[r²SCAN] tetragonal STO [I4/mcm], +2% uniaxial strain along [001]: calculated band gap = 2.34 eV [measured: unstrained SrTiO3 (perovskite, I4/mcm): band gap 3.22 eV (single crystal, 8 K, photoluminescence)]